DFT results

Crystal & Symmetry & measured & Functional & Heat of formation [eV atom⁻¹] \\
\hline
KSb & P21/c & formation enthalpy -83 kJ/mol (298 K, thermochemical tables) & BEEF-vdW & -0.47 \\
alpha-Sn2Pd & - & formation enthalpy -150 kJ/mol (at 300 K, by direct drop calorimetry) & HSE06, corrected for spin-orbit coupling & -0.43 \\